First-principles data

At the DFT (LDA) level, Na3MoO3F3 (R3, no. 146) shows an atomic volume of 12 Å³/atom. Measurements on it find a volume of 13.31 Å³/atom (diffraction).

According to DFT-r2SCAN, the (010) surface of Ge3SiC4 (Cm) (16.3 Å film) has a work function φ of 4.9 eV.

According to r2SCAN+rVV10, Fr2CuF6 (francium copper fluoride) (Fm-3m, no. 225) has a density of states within about 0.4 eV of the Fermi energy of 0.312 states/eV per atom, a spin polarisation near the Fermi level of 99.60 % and a highest spin magnetic moment among all atomic sites of 0.623 μ_B.

According to DFT-PBEsol, a (11-20) slab of Pt2Zn4AlSi (platinum zinc aluminum silicide) (P-6m2, no. 187) (8.4-Å-thick slab) has a specific surface energy of 1.3 J m⁻².

According to r2SCAN+SOC, a Pd8SbSe2(100) slab (C2/m, no. 12) (7.0-Å-thick slab) has a density of states within about 0.2 eV of the Fermi energy of 0.382 states/eV per atom.

At the DFT-r2SCAN level, the point defect Au_Al in 2H Cu3Al martensite (substituted fraction x = 1/8) shows a density of states within about 0.4 eV of the Fermi energy of 0.293 states/eV per atom.

According to PET-OMat-S (machine-learned potential), Co4Ni8Cu (C2/m) has an atomic volume of 11 Å³/atom.

At the HSE03 level, a (100) slab of Sr2Sb (strontium antimonide) (I4/mmm, no. 139) (12.4-Å-thick slab) shows a work function φ of 2.6 eV.

At the DFT-PBEsol level, Cs3RbPd2H4 (cesium rubidium palladium hydride) (Amm2, no. 38) shows a speed of sound (shear waves, polycrystal) of 1.038 km/s and a Debye temperature ΘD from the average sound velocity of 118.9 K.

At the MACE-MPA-0 (machine-learned potential) level, the point defect Se_S (site 3 of 4) in Ca2GeS4 (P2_1, no. 4) (substituted fraction x = 1/16) shows an energy of substitution of 0.2 eV.

At the DFT-r2SCAN level, a (100) slab of PbTe3 (lead telluride) (P4/nmm, no. 129) (13.4-Å-thick slab) (remark: doubtful: the reference from which the result counts may be unsound) shows a specific surface energy of 0.1 J m⁻².

At the DFT-r2SCAN level, the neutral point defect v_Cl in LiCl (lithium chloride) (P6_3/mmc, no. 194) (simulation box of 48 atoms) shows a net spin magnetic moment per cell of 1 μ_B and a highest spin magnetic moment among all atomic sites of 0.021 μ_B.